Calculated properties

| crystal | symmetry | method | result | lab value |
|---|---|---|---|---|
| Sc₂Al | P6₃/mmc, No. 194 | GGA-PBE | volume 21 Å³/atom | - |
| Mn2Al3Si3O11(OH)3 | P21/m | GGA-PBEsol | lattice constant a 8.646 Å; lattice constant b 5.751 Å; lattice constant c 9.639 Å; cell angle β 109.29 degrees | - |
| Cs₃Cu₂I₅ | Pnma, No. 62 | HSE | volume 45 Å³/atom | volume = 42.61 Å³/atom (diffraction) |
| SnGeS3 | P21/c | HSE | energy of formation -0.4 eV/atom | - |
| Th3P4-type La₃S₄ | - | r²SCAN | lattice constant a 8.758 Å | a = 8.7 Å (diffraction) |
| Ba₅Nb₄O₁₅ | P3̄m1, No. 164 | GGA-PBEsol | computed least direct gap 2.78 eV | smallest direct gap = 3.9 eV (powder, diffuse reflectance) |
| CsBa2SnS4Cl | P21/c | HSE | computed band gap 3.8 eV | CsBa2SnS4Cl (α, monoclinic): band gap = 2.6 eV |
| C15 TaCo2 | Fd-3m | r2SCAN+rVV10 | cohesive energy 6.22 eV per atom | - |